Computed values

- InS, nanosheet: PET-OMAD-S (machine-learned potential) (remark: without LO-TO splitting) ω_max(Γ) 288 cm-1
- W2MoSi6 (#21), uniaxial [001] strain of -1.5%: optB88-vdW (remark: without LO-TO splitting) ω_max(Γ) 418 cm-1
- Sb2Se2Te, sheet, -1.5% biaxial strain in its plane: SevenNet-0 (machine-learned potential) (remark: without LO-TO splitting) ω_max(Γ) 180 cm-1
- CaFCl (P63/mmc), -1% biaxial strain in the (11-20) plane: GGA-PBE (remark: without LO-TO splitting) ω_max(Γ) 324 cm-1
- Ir2PtNiSi4 (#6): PET-OMat-S (machine-learned potential) (remark: without LO-TO splitting) ω_max(Γ) 441 cm-1
- MgAu4Sn (F-43m): MACE-MPA-0 (machine-learned potential) (remark: without LO-TO splitting) ω_max(Γ) 192 cm-1
- ordered MgS0.5Te0.5 (#156): PET-OMAD-S (machine-learned potential) (remark: without LO-TO splitting) ω_max(Γ) 338 cm-1
- CoCuAl (#6): SevenNet-l3i5 (machine-learned potential) (remark: without LO-TO splitting) ω_max(Γ) 416 cm-1
- BaCa2PbO (#123), (100)-plane biaxial strain: -0.5%: SevenNet-0 (machine-learned potential) (remark: without LO-TO splitting) ω_max(Γ) 266 cm-1
- Na2TaNbO6 (#148): MACE-MPA-0 (machine-learned potential) (remark: without LO-TO splitting) ω_max(Γ) 909 cm-1
- akimotoite (MgSiO3) (R-3): PET-OMat-S (machine-learned potential) (remark: without LO-TO splitting) ω_max(Γ) 762 cm-1 [expt.: highest zone-centre phonon = 802 cm⁻¹ (powder, 293 K, Raman spectroscopy)]
- SnZnSe2 (#99), at the lattice parameters of SnZnS2: vdW-DF-cx (remark: without LO-TO splitting) ω_max(Γ) 248 cm-1